At the PBE+D3(BJ) level, trigonal HfVS$_4$ (space group P$\bar{3}$m1) (-1% biaxial strain in the (0001) plane) shows a strain perpendicular to the (0001) plane of 0.469 %. At the DFT-LDA level, orthorhombic CrMn$_2$GaN (space group Pmm2) shows a density of states N(E) averaged over approximately E$_F$ ± 0.4 eV of 0.995 states/eV per atom, a spin polarization near E$_F$ of 2.79 % and a maximum site-projected spin moment of 0.961 Bohr magnetons. According to PBE+D3(BJ), Ga2TeSe (space group P-3m1) (-1.5% uniaxial strain along [1-100]) has an atomic volume of 27.0 Å³ per atom. At the MACE-MPA-0 (machine-learned potential) level, orthorhombic RbYOTe (space group Pmm2) shows a formation enthalpy of -1.85 eV atom⁻¹. At the SevenNet-0 (machine-learned potential) level, rhombohedral Mg$_2$Cd$_2$Zn$_3$O$_7$ (space group R3m) shows a Voigt–Reuss–Hill shear modulus of 30.98 GPa, a Young's modulus (Voigt–Reuss–Hill average) of 84.97 GPa, a single-crystal elastic constant C11 of 158.9 GPa, a single-crystal elastic constant C12 of 80.31 GPa, a single-crystal elastic constant C13 of 78.33 GPa and a single-crystal elastic constant C33 of 206.9 GPa. At the HSE06 hybrid DFT level, trigonal Cd$_3$ZnSe$_4$ (space group P3m1) (+4.5% uniaxial strain along [11-20], other dimensions held) shows a calculated lowest direct band-gap energy E$_{dir}$ of 1.568 eV. According to DFT (PBEsol), trigonal SnSi$_3$ (space group P$\bar{3}$m1) (-1.5% biaxial strain in the (10-10) plane) has a strain-induced change in total energy of 5.108 meV atom⁻¹ and a mean in-plane normal stress in the tension-positive convention of -2.470 GPa. At the vdW-DF-C09 level, CaAgGe (space group P-62m) (+1.5% biaxial strain in the (0001) plane) shows an atomic volume of 21.2 Å³ per atom. At the MACE-MPA-0 (machine-learned potential) level, trigonal InAl$_2$N$_3$ (space group P3m1) shows an incompressibility of 177 GPa. According to r2SCAN meta-GGA, tetragonal GeSi$_5$N$_8$ (space group I$\bar{4}$) (+1.5% biaxial strain in the (100) plane) has a total (electronic + ionic) dielectric constant of 9.2. According to DFT (PBE), HfVO4 (space group P-4m2) (at 20 GPa) has a lattice constant a of 3.402 Å, a lattice constant c of 4.908 Å, a calculated density of 8.576 g/cm^3 and a ⟨d$_{NN}$⟩ (V site, 4-fold coordination) of 1.942 Å. At the r2SCAN+rVV10 level, trigonal WReS$_2$Se$_2$ (space group P3m1) (remark: doubtful: it includes the strain energy of another functional's geometry) shows a formation enthalpy of -0.51 eV atom⁻¹. According to DFT (PBE), cubic LuAuAl (space group F$\bar{4}$3m) has a lattice constant a of 6.518 Å, a calculated density of 9.571 g/cm^3 and a mean nearest-neighbor separation of 2.822 Å. At the DFT (PBEsol) level, rhombohedral CdMnSe$_2$ (space group R$\bar{3}$m) (-1.2% biaxial strain in the (0001) plane) shows a strain perpendicular to the (0001) plane of 1.234 %. In the lab, unstrained GeO2 (rutile, P42/mnm) shows a band gap of 4.68 eV (10 K, optical absorption). At the r2SCAN meta-GGA level, cristobalite-type GeO$_2$ (space group P4$_1$2$_1$2) (-2.4% biaxial strain in the (001) plane) shows a calculated E$_{gap}$ of 3.75 eV. Experimentally, SiC (3C, F-43m) has a smallest direct gap of 5.8 eV (X5v-X1c critical point transition, assigned with band calculation, reflectivity). At the LAK level, 4H-SiC (space group P6$_3$mc) (started as P63mc) shows a calculated lowest direct band-gap energy E$_{dir}$ of 4.265 eV. According to PW91, rhombohedral RuCoSi$_4$ (space group R$\bar{3}$m) has a density of states N(E) averaged over approximately E$_F$ ± 0.2 eV of 0.325 states/eV per atom. According to MACE-MPA-0 (machine-learned potential), monoclinic In$_4$O$_4$SeTe (space group C2/m) has a wavenumber of the lowest-lying optical phonon at the Brillouin zone centre (negative if imaginary) of -46.27 cm⁻¹. According to r2SCAN meta-GGA, monoclinic GeSi$_9$C$_4$ (space group Cm) has a density of states N(E) averaged over approximately E$_F$ ± 0.4 eV of 0.081 states/eV per atom. At the DFT (PBE) level, MnFePdNi5 (space group Amm2) shows an atomic volume of 11.9 Å³ per atom. According to DFT (PBE), DyFe₄Zn₈ (space group Fmmm, #69) has a lattice constant a of 5.042 Å, a length of lattice vector b of 12.18 Å and a lattice constant c of 12.54 Å. At the DFT (PBEsol) level, tetragonal Sr$_2$TiRuO$_6$ (space group P4/mmm) shows a magnetization M of 0.05 Bohr magnetons per atom. According to DFT-LDA, orthorhombic Co$_3$Cu$_2$ (space group Immm) (-0.8% uniaxial strain along [100]) has a magnetization M of 0.86 Bohr magnetons per atom. Measurements on GaP (F-43m) find a band gap of 2.24 eV (sphalerite, 298 K). According to GW (G0W0 from LDA), zinc-blende GaP (space group F-43m) has a calculated E$_{gap}$ of 2.31 eV. At the HSE06@PBE level, tetragonal WMoO$_6$ (space group P4cc) (-1.6% biaxial strain in the (001) plane) shows a calculated E$_{gap}$ of 2.59 eV. At the PET-MAD-S 1.6 (machine-learned potential) level, rhombohedral ZrTa$_3$C$_4$ (space group R$\bar{3}$m) shows a formation enthalpy of -0.83 eV atom⁻¹. At the DFT-LDA level, cubic SiGe$_7$ (space group P$\bar{4}$3m) (+1.6% biaxial strain in the (111) plane) shows an atomic volume of 22.1 Å³ per atom. According to DFT (PBEsol), hexagonal W$_4$GaAlC$_2$ (space group P$\bar{6}$m2) has a lattice constant a of 3.004 Å, a lattice constant c of 13.41 Å, a calculated density of 13.57 g/cm^3, a mean nearest-neighbor separation of 2.275 Å, a d$_{min}$(W–first shell) of 2.114 Å and a longest W bond length in the first coordination shell of 2.114 Å. According to r2SCAN meta-GGA, GeSi4C4Sn (space group P3m1) (+1% biaxial strain in the (10-10) plane) has a calculated E$_{gap}$ of 0.00 eV. As measured, SnSe (Fm-3m) has a volume of 27.27 Å³/atom (diffraction). At the RPBE level, rock-salt SnSe (space group Fm-3m) shows an atomic volume of 29.4 Å³ per atom. At the DFT (PBE) level, tetragonal PdNi$_9$Al$_2$ (space group P4/mmm) (-2% biaxial strain in the (001) plane) shows a density of states N(E) averaged over approximately E$_F$ ± 0.4 eV of 1.121 states/eV per atom, a spin polarization near E$_F$ of -31.47 %, a maximum site-projected spin moment of 0.431 Bohr magnetons, a strain-induced change in total energy of 6.672 meV atom⁻¹ and a mean in-plane normal stress in the tension-positive convention of -4.686 GPa. At the r2SCAN meta-GGA level, Cd3HgZn2S6 (space group Cm) (+1.2% uniaxial strain along [100]) shows a calculated lowest direct band-gap energy E$_{dir}$ of 1.323 eV.